In2O5Ti [No. 63] | PET-OMat-S (machine-learned potential) | bulk modulus: 148 GPa
C4CrHfSi2 [No. 156], using the HfMoSi2C4 cell parameters | HSE06 hybrid DFT | net magnetic moment μ: 0.25 μ_B/atom
CIN [R3m], at 4 GPa | HSE06+D3 | lowest Γ-point phonon frequency excluding acoustic modes (imaginary reported as negative): 178.5 cm⁻¹
C2GaGeNb4 [No. 187] | SG4 | mean atomic volume: 14.1 Å³ per atom
BrCa2P [No. 166] | DFT (PBEsol) | bulk modulus: 38 GPa
Ba4GeP [P4/mmm], +5.4% shear strain between [110] and [001] | DFT (PBEsol) (remark: without LO-TO splitting) | ω_max(Γ): 191 cm⁻¹
AlPdAu6 [I4/mmm], on the lattice of MgPdAu6 | r2SCAN meta-GGA | lowest Γ-point phonon frequency excluding acoustic modes (imaginary reported as negative): 41.02 cm⁻¹
AlV [No. 11], using the NbAl cell parameters | LAK | calculated energy band gap: 0.00 eV
F6MnMo [No. 148] | r2SCAN meta-GGA | net magnetic moment μ: 0.88 μ_B/atom
CuInMgSn [No. 156] | PET-MAD-S 1.6 (machine-learned potential) | formation energy: -0.05 eV/atom
Co5Ni [P4/mmm] | DFT (PBEsol) | mean atomic volume: 10.4 Å³ per atom
Cu2Hg2In2S3Te3 [No. 1] | HSEsol (remark: doubtful: it includes the strain energy of another functional's geometry) | alloy formation enthalpy from the Cm parent compounds CuHgInTe3 and CuHgInS3: 29.92 meV/atom
La2NiZn [No. 38], biaxially strained by +1.5% in the (001) plane | AM05 | density of states within about 0.2 eV of the Fermi energy: 1.064 states/eV per atom | mean carrier speed at the Fermi energy: 2.395 10⁵ m/s | strain energy: 1.637 meV/atom | direction-averaged in-plane stress σ_ip (positive for tension): 0.855 GPa
NaKInGaF6 [F-43m] | r2SCAN meta-GGA | formation energy: -2.80 eV/atom
Cu4LiY [No. 216] | rSCAN | density of states within about 0.2 eV of the Fermi energy: 0.614 states/eV per atom
AgBrCs2 [No. 123] | r2SCAN meta-GGA | formation energy: -1.00 eV/atom
CdSnTe4Zn2 [No. 82] | r2SCAN meta-GGA | calculated E_g (direct): 1.530 eV
Ag2MgSiTe4 [No. 82] | r2SCAN meta-GGA | lowest Γ-point phonon frequency excluding acoustic modes (imaginary reported as negative): 26.71 cm⁻¹ | orientationally averaged electronic relative permittivity ε_r,∞: 7.918 | mean long-wavelength refractive index: 2.814
BaCuAgSnGe [Imm2] | r2SCAN meta-GGA | formation energy: -0.34 eV/atom
anatase O2Ti, uniaxial [100] strain of -0.75% | r2SCAN meta-GGA | mean atomic volume: 11.4 Å³ per atom; vs experiment: unstrained O2Ti (I41/amd): volume = 11.36 Å³/atom (diffraction)
In2N6Sc3Y [No. 156], biaxially strained by +3% in the (10-10) plane | HISS | mean atomic volume: 12.6 Å³ per atom
AgCuHgSnTe4 [No. 82], P = 4 GPa | r2SCAN meta-GGA | lattice parameter a: 6.256 angstrom | c-axis lattice parameter: 12.17 angstrom | mass density: 6.981 g/cm3 | mean NN distance: 2.596 angstrom | shortest Ag–neighbor distance in the first coordination shell: 2.707 angstrom | longest Ag bond length in the first coordination shell: 2.707 angstrom
As3KMg4 [No. 166] | r2SCAN+D3(BJ) | ε(0): 11.6
CaS4Sr3 [No. 123], biaxially strained by -1.5% in the (100) plane | CHGNet 0.3.0 (machine-learned potential) | strain energy: 2.331 meV/atom | direction-averaged in-plane stress σ_ip (positive for tension): -0.934 GPa
Cd3MgSe4 [No. 215] | DFT (PBEsol) | isotropic average of the lattice thermal conductivity tensor at 300 K: 5.497 W/m-K | average lattice thermal conductivity of the isotopically pure crystal at 300 K: 5.587 W/m-K
Cs2CaCd2Se4 [C2/m], -3% biaxial strain in the (010) plane, other dimensions held | DFT (PBEsol) | ε(0): 10.4
ScCuO2 [C2/m] | HSE06 hybrid DFT | median ħω of optical transitions: 8.298 eV
AgF [No. 194] | HISS (remark: doubtful: it relaxed to a cell whose proportions differ from the given one's by over 8%) | lowest Γ-point phonon frequency excluding acoustic modes (imaginary reported as negative): 64.90 cm⁻¹
Al4Cu2Pt [No. 65] | r2SCAN meta-GGA | formation energy: -0.51 eV/atom
delta-AuSn, biaxially strained by +1.2% in the (0001) plane | PET-OMat-S (machine-learned potential) | mean atomic volume: 24.2 Å³ per atom; vs experiment: unstrained AuSn (P63/mmc): volume = 22.35 Å³/atom (diffraction)
As2In6PSb3 [No. 12] | DFT (PBEsol) | mean As–neighbor distance (6 nearest neighbors): 2.818 angstrom | mean P–neighbor distance (6 nearest neighbors): 2.741 angstrom
CuLa2LiO2S2 [No. 115] | AM05 | orientationally averaged electronic relative permittivity ε_r,∞: 6.442 | mean long-wavelength refractive index: 2.538 | birefringence Δn (n_e − n_o): -0.144